First-principles data

| compound | space group | case | theory | remark | average volume per atom [A^3/atom] | measured |
|---|---|---|---|---|---|---|
| SrMg$_{2}$Li$_{6}$ | Immm | - | HSE06 | - | 25.9 | - |
| FePSe | P21/c | -1.5% uniaxial strain along [001] | SevenNet-0 (machine-learned potential) | - | 14.4 | - |
| H$_{4}$MnO$_{2}$Cl$_{2}$ | C2/m | ε_[001] = +1.5%, uniaxial | CHGNet 0.3.0 (machine-learned potential) | not the ground state; doubtful: it relaxed to a cell whose proportions differ from the given one's by over 8% | 14.5 | unstrained H4MnO2Cl2 (C2/m): volume = 13.22 Å³/atom (diffraction) |
| RbHg$_{2}$AlTe$_{4}$ | I222 | - | LDA | - | 33.8 | - |
| Zr$_{3}$Sn | P6$_{3}$/mmc | - | MACE-MPA-0 (machine-learned potential) | - | 22.3 | Zr3Sn (Pm-3n): volume = 22.31 Å³/atom (diffraction) |
| CoNiAgCu | Pmm2 | ε_[001] = +1%, uniaxial | MACE-MPA-0 (machine-learned potential) | - | 13.2 | - |
| Sc3InAl2N6 | Amm2 | - | PET-OMAD-S (machine-learned potential) | - | 10.5 | - |
| LaPbO$_{2}$Br | I4mm | - | SevenNet-l3i5+D3(BJ) (machine-learned potential) | - | 22.0 | - |
| AgIn$_{5}$ | I4/mcm | at a pressure of 1 GPa | r2SCAN | - | 24.4 | - |
| RbNbO$_{3}$ (rubidium niobate) | P4mm | - | PET-OMAD-S (machine-learned potential) | - | 16.0 | RbNbO3 (P-1): volume = 17.27 Å³/atom (diffraction) |
| Al$_{2}$PbZrO$_{6}$ | R3 | R3 atomic arrangement with 54% mixed pairs | r2SCAN | - | 11.1 | - |
| LaRu2GeSi | I4mm | - | SevenNet-0 (machine-learned potential) | - | 18.6 | - |